With vdW-DF, we obtain for GaPOS3 in P1 (-1.2% uniaxial strain parallel to [001]) a calculated lowest direct band-gap energy E_dir of 2.597 eV. Calculations on KHBr2 in R-3m (-2.4% uniaxial strain parallel to [1-100]) with HSE06 hybrid DFT yield a calculated lowest direct band-gap energy E_dir of 5.606 eV, an E(ε) − E(0) of 0.336 meV per atom and a uniaxial stress σ (positive in tension) of -0.104 GPa. Calculations on SnGe5N8 in F-43m (-1.6% biaxial strain in the (001) plane) with HISS yield a calculated lowest direct band-gap energy E_dir of 3.977 eV. With DFT-LDA, we obtain for PoGa2Se4 in I4/m a calculated lowest direct band-gap energy E_dir of 1.586 eV. Calculations on BiSeO in I4/mmm with M06-SX (remark: doubtful) yield a calculated lowest direct band-gap energy E_dir of 1.606 eV. Calculations on Sc2S3 (discandium trisulfide) in C2/c with HSE06 hybrid DFT yield a calculated lowest direct band-gap energy E_dir of 2.075 eV. Measurements on Sc2S3 (Fddd) find a band gap of 2.8 eV. With evGW0@r²SCAN, we obtain for MgZnO2 in R3m (+2.4% biaxial strain in the (10-10) plane) a calculated lowest direct band-gap energy E_dir of 3.831 eV. As measured, MgZnO2 (alloy, P63mc) has a band gap of 4.5 eV (film). Calculations on InAlS2 in C2/c (cell parameters taken from InAlSe2) with HSE06 hybrid DFT yield a calculated lowest direct band-gap energy E_dir of 1.474 eV.